Calculations on manganese mononitride (No. 225) with r2SCAN (remark: not the ground state; doubtful: it includes the strain energy of another functional's geometry) yield a ΔE relative to the WZ phase of -250.2 meV per atom. Calculations on Ge3Ni2Pt2Si (No. 6) with SevenNet-0 (machine-learned potential) yield an atomic volume of 15 Å³ per atom. Calculations on Fe2O8PbV3 (No. 40) with r2SCAN yield a magnetization M of 0.1 μ_B/atom. With PBE+U, we obtain for Tl2Cr3VO8 (R-3m) an E_form of -1.9 eV atom⁻¹. Calculations on CoNiW4 (No. 166) with LDA yield a magnetization M of 0.0 μ_B/atom. With PBE+D3(BJ), we obtain for MoS7SeW3 (No. 156) a calculated smallest valence-to-conduction band gap at the same k-point of 1.515 eV. Calculations on HMg2P (No. 187) (at 6 GPa) with HSE06 yield a calculated electronic band gap of 1.9 eV. Calculations on a sheet of InSe with PBEsol (remark: without LO-TO splitting) yield a highest-frequency Γ mode without LO–TO splitting of 228 cm⁻¹. With PBEsol, we obtain for AlCu2InO4 (No. 12) (+1% biaxial strain in the (001) plane, other dimensions held) (remark: without LO-TO splitting) a highest-frequency Γ mode without LO–TO splitting of 680 cm⁻¹. Calculations on CoNi2Si6 (No. 71) (-2% uniaxial strain along [010]) with PET-MAD-S 1.6 (machine-learned potential) yield an E_strained − E_unstrained of 2.925 meV per atom and a uniaxial stress σ (positive in tension) of -3.808 GPa. With mBJ, we obtain for Na2AlInSi4O12 (C2) (+1.2% biaxial strain in the (001) plane) a direction-averaged hole mass m_h (harmonic mean) of 3.889 m_0. Calculations on Al5As7GaIn (No. 8) (+2% uniaxial strain along [010], other dimensions held) with GFN1-xTB (tight binding) yield an E_strained − E_unstrained of 2.780 meV per atom and a uniaxial stress σ (positive in tension) of 1.920 GPa. Calculations on zincblende molybdenum mononitride with PBE yield an atomic volume of 13 Å³ per atom. Experimentally, MoN (P63mc) has a volume of 10.01 Å³/atom (diffraction). With PET-OMAD-S (machine-learned potential), we obtain for C3TaTiW (No. 156) an E_form of -0.5 eV atom⁻¹. With PBEsol, we obtain for InO3Sc (No. 161) a conduction-band effective mass of 0.39 m_0. Calculations on HfO4Sn (No. 166) (at 15 GPa) with PBEsol yield a lattice parameter a of 3.460 angstrom, a c of 17.69 angstrom, a mass density of 9.806 g/cm^3, a nearest-neighbor distance averaged over all atoms of 2.135 angstrom, a min. Sn–1NN distance of 2.138 angstrom and a longest Sn bond length in the first coordination shell of 2.203 angstrom. With r2SCAN+SOC, we obtain for Ta3Nb2VN6 (P3) (-1.2% biaxial strain in the (0001) plane) a DOS within ~0.4 eV of E_F of 0.137 states/eV per atom. With rSCAN, we obtain for BaO6PbSn2 (No. 38) a calculated smallest valence-to-conduction band gap at the same k-point of 1.970 eV. Calculations on MoSeTe (No. 160) (+1.2% biaxial strain in the (0001) plane) with PBE+D3(BJ) yield an out-of-plane strain ε_⊥ for the (0001) orientation of -0.784 %. Calculations on H4Na2NiO10Se2 (No. 2) (-2% biaxial strain in the (100) plane) with PBE (remark: doubtful: the differences between the cells may be largely numerical noise or rounding) yield a direction-averaged hole mass m_h (harmonic mean) of 7.569 m_0. Calculations on AlCu (No. 187) with EAM (force field) yield an atomic volume of 13 Å³ per atom. Experiment gives AlCu (C2/m) a volume of 14.03 Å³/atom (diffraction). Calculations on a sheet of SnGeSb4Te8 (+0.8% uniaxial strain in its plane, at right angles to a shortest lattice vector) with HSE06 yield a calculated smallest valence-to-conduction band gap at the same k-point of 0.521 eV. With PBEsol, we obtain for cesium peroxide (No. 71) (-1% biaxial strain in the (100) plane) a longest Cs bond length in the first coordination shell of 3.045 angstrom and an out-of-plane strain ε_⊥ for the (100) orientation of 0.961 %. Calculations on Co2Hf (No. 227) (-0.5% biaxial strain in the (001) plane) with AM05 yield a DOS within ~0.2 eV of E_F of 1.340 states/eV per atom, an electron spin polarization in an energy window around E_F of -2.03 % and a maximum local spin moment of 0.281 μB. With PBEsol, we obtain for C2TaV (No. 123) (at 5 GPa) a lattice parameter a of 3.039 angstrom, a c of 4.278 angstrom, a mass density of 10.76 g/cm^3, a nearest-neighbor distance averaged over all atoms of 2.139 angstrom and an average of the 6 shortest interatomic distances from the V site of 2.146 angstrom. Calculations on C3GeSn4 (No. 160) with rVV10 yield an atomic volume of 20 Å³ per atom. With HSEsol, we obtain for AlLu2O6Sc (No. 187) a calculated smallest valence-to-conduction band gap at the same k-point of 4.630 eV. Calculations on AlPt (No. 123) (on the lattice of PtFe) with LDA yield a DOS within ~0.4 eV of E_F of 0.258 states/eV per atom. With PBE+U, we obtain for Ag2CrF6Li (No. 14) an atomic volume of 13 Å³ per atom. With PET-OMat-S (machine-learned potential), we obtain for HfNb2O8Zr (No. 10) (-1.6% uniaxial strain along [001]) an atomic volume of 11 Å³ per atom. Calculations on Na2Cu4S3 (C2/m) (+2.4% biaxial strain in the (010) plane) with PBEsol yield an E_strained − E_unstrained of 5.366 meV per atom and a mean in-plane stress σ_∥ (positive = tensile) of 2.186 GPa. Calculations on FPW (No. 187) (at 2 GPa) with PBE+D3(BJ) yield a ΔV/V_0 of -3.103 %.